Computed values

Ba₄RhAsBrCl [P2/m], +2% uniaxial strain along [010] by r2SCAN+D3(BJ) (remark: without LO-TO splitting) -> highest phonon wavenumber at q = 0 (without LO–TO splitting) 153 cm-1
Ta₃W [P4/mmm] by PBEsol+SOC -> near-Fermi-level density of states (DOS, window half-width ≈ 0.2 eV) 1.123 states/eV per atom
Ca₂Co₄B₄ON [Cmmm], +2.4% uniaxial strain along [100], other dimensions held by CHGNet 0.3.0 (machine-learned potential) (remark: without LO-TO splitting) -> highest phonon wavenumber at q = 0 (without LO–TO splitting) 1051 cm-1
4H-ZnS [P63mc], -2% uniaxial strain along [11-20] by PBEsol -> strain-induced change in total energy 2.337 meV/atom, uniaxial normal stress (compression negative) -1.952 GPa
Mg₆SO₃Se₂ [P1] by LDA -> calculated VBM–CBM gap 1.53 eV
YScAu₂Ga₂ [C2/m] by r²SCAN -> length of lattice vector a 7.680 Å, length of lattice vector b 4.431 Å, lattice constant c 6.892 Å, mass density 9.448 g/cc, mean nearest-neighbour distance 2.732 Å, mean separation ⟨d⟩ between yttrium and its 14 closest neighbors 3.246 Å
Rh₂ZnGe [P4/mmm] by PBEsol -> near-Fermi-level density of states (DOS, window half-width ≈ 0.2 eV) 0.376 states/eV per atom, average Fermi velocity 4.519 10⁵ m/s, modulus of rigidity (Hill average) 56.66 GPa, Hill Young's modulus E_H 155.6 GPa, elastic stiffness c11 276.4 GPa, elastic stiffness c12 181.4 GPa
InHCl [I4/mmm], at 2 GPa by HISS -> volume 22.1 Å³/atom
YCo4Ga [F-43m], -1% uniaxial strain along [001] by AM05 -> magnetic moment per atom 0.75 Bohr magnetons per atom [expt.: unstrained YCo4Ga (alloy, P6/mmm): saturation moment per atom = 0.7167 μB (4 K, magnetisation to 9 T)]
GeIBr₂ [C2/m], at 8 GPa by optB88-vdW -> lowest zone-center optical phonon frequency (negative if imaginary) 44.45 cm-1
B2NP [P-4m2] by PBEsol (remark: without LO-TO splitting) -> highest phonon wavenumber at q = 0 (without LO–TO splitting) 910 cm-1
InGa₂AlO₆ [P1] by PBEsol -> ε_∞ (isotropic average) 4.241, long-wavelength refractive index n_∞ averaged over polarisation directions 2.059
Cd₄STe₃ [R3m] by HSE06 -> volume 32.7 Å³/atom
KRhSe₂ [R3m], +3% biaxial strain in the (0001) plane by PET-OMAD-S (machine-learned potential) (remark: without LO-TO splitting) -> highest phonon wavenumber at q = 0 (without LO–TO splitting) 226 cm-1
Li₄Co [I4/m] by r²SCAN (remark: without LO-TO splitting) -> highest phonon wavenumber at q = 0 (without LO–TO splitting) 380 cm-1
VMn₂ [I4/mmm] by PBEsol -> lowest zone-center optical phonon frequency (negative if imaginary) 185.6 cm-1
ZnCdHg2Te4 [P-42m] by r²SCAN -> lowest zone-center optical phonon frequency (negative if imaginary) 16.14 cm-1, mean κ_lat (T = 300 K) 1.189 W m⁻¹ K⁻¹, κ_ph(300 K) perpendicular to the c axis 1.307 W m⁻¹ K⁻¹, isotopically pure lattice thermal conductivity κ_pure at 300 K, averaged over x, y and z 1.193 W m⁻¹ K⁻¹
In₆P₃SbAs₂ [C2/m] by r²SCAN -> near-Fermi-level density of states (DOS, window half-width ≈ 0.4 eV) 0.437 states/eV per atom, modulus of rigidity (Hill average) 32.01 GPa, Hill Young's modulus E_H 83.78 GPa, maximum zone-centre phonon frequency ω_max of the modelled cell 264.5 cm-1, VRH Poisson's ratio 0.309, longitudinal wave speed c_L in a polycrystal 4.246 km s⁻¹
Ti3Ir2NiInAl2 [Amm2] by PBEsol -> volume 15.1 Å³/atom
scandium orthoaluminate [R3c] by AM05 -> conduction-band effective mass 2.65 m_e
CoNiW₂As₄ [P3̄m1] by r²SCAN (remark: without LO-TO splitting) -> highest phonon wavenumber at q = 0 (without LO–TO splitting) 273 cm-1
Al₃N₂As [I4̄m2] by HSE06 (remark: doubtful) -> calculated direct band gap 0.830 eV
In₂ScAlAs₄ [R3m] by HSE06 -> conduction-band effective mass 0.11 m_e
Zn2Si2SbAs3 [C2] by r²SCAN -> mean separation ⟨d⟩ between arsenic and its 4 closest neighbors 2.424 Å, mean separation ⟨d⟩ between antimony and its 4 closest neighbors 2.574 Å
Ti₃S₂Te₄ [P3m1], at 2 GPa by HISS -> calculated VBM–CBM gap 0.00 eV
Hf₃NbCN₂ [I4mm] by MACE-MPA-0 (machine-learned potential) (remark: without LO-TO splitting) -> highest phonon wavenumber at q = 0 (without LO–TO splitting) 544 cm-1
SrN6 [Fddd], at 5 GPa by HSE06 -> length of lattice vector a 5.991 Å, length of lattice vector b 11.43 Å, lattice constant c 11.16 Å, mass density 2.984 g/cc, mean nearest-neighbour distance 1.364 Å, shortest Sr nearest-neighbour distance 2.589 Å [expt.: SrN6 (Fddd) at ambient pressure: density = 2.73 g/cm³; SrN6 (Fddd): a = 6.12, b = 11.546, c = 11.826 Å (single crystal, single-crystal X-ray diffraction, on the paper's own axes)]
HgBe3S3Se [R3m], +2% uniaxial strain along [11-20], other dimensions held by r²SCAN -> lowest zone-center optical phonon frequency (negative if imaginary) 36.35 cm-1, ε_∞ (isotropic average) 5.896, long-wavelength refractive index n_∞ averaged over polarisation directions 2.428
Ti₂ZrS₄Se₂ [P3m1] by r2SCAN+D3(BJ) -> ΔE_f -1.55 eV per atom
Ag₃Ga [Pm3̄m], +0.8% biaxial strain in the (111) plane by HSE06 (remark: without LO-TO splitting) -> highest phonon wavenumber at q = 0 (without LO–TO splitting) 152 cm-1
B2 nickel monoaluminide by PBEsol+DMFT -> highest long-lived on-site d-electron moment in the paramagnetic (PM) phase 0.035 Bohr magnetons, max. instantaneous d moment 0.929 Bohr magnetons, mass enhancement factor 1.154
zinc metal [Fm3̄m] by r²SCAN -> near-Fermi-level density of states (DOS, window half-width ≈ 0.4 eV) 0.301 states/eV per atom, direction-averaged Drude plasma frequency 11.63 eV, bulk resistivity × MFP, directional mean 6.009 10⁻¹⁶ Ω m² [expt.: Zn (P63/mmc): plasma energy = 10 eV]